Calculated properties

formula, space group, case, lab value, functional, result
litharge (lead(II) oxide), -, -, "volume 19.64 Å³/atom (2 K, diffraction)", optB86b-vdW, volume 20.3 Å^3/atom
BeSnP2, P-4m2, -, -, r2SCAN+rVV10, net magnetic moment μ 0.00 Bohr magnetons per atom
La4BiAs3, I4/mmm, (100) face, -, r2SCAN+rVV10, surface formation energy 0.69 J m⁻²
Mg2Fe3Ni9P7, P-6, -, -, r²SCAN, largest atomic magnetic moment 1.73 Bohr magnetons; energy advantage of parallel spin alignment over the best alternative arrangement -62 meV per magnetic atom
BeGaAl2GeN5, Cmc21, -, -, r²SCAN, modulus of rigidity 132 GPa; E-modulus 326 GPa
Cu2FeS3, Imm2, -, -, r²SCAN, net magnetic moment μ 0.00 Bohr magnetons per atom
CuHgBeAlTe4, I-4, -, -, r²SCAN, formation energy -0.37 eV atom⁻¹
MgCdSb4SiBr8, Cm, (001) face, -, r2SCAN+rVV10, surface formation energy 0.10 J m⁻²
TlBi4V5W4O32, P1, -, -, r2SCAN+rVV10, modulus of rigidity 47 GPa; E-modulus 117 GPa
Fe2VAl, Fm-3m, -, -, r²SCAN, bulk modulus 239 GPa
alpha-magnesium sulfate, -, -, bulk modulus 64.11 GPa (neutron powder diffraction to 6.4 GPa at room temperature), r²SCAN, bulk modulus 77 GPa
Ru2AlSi, Fm-3m, -, -, r²SCAN, net magnetic moment μ 0.00 Bohr magnetons per atom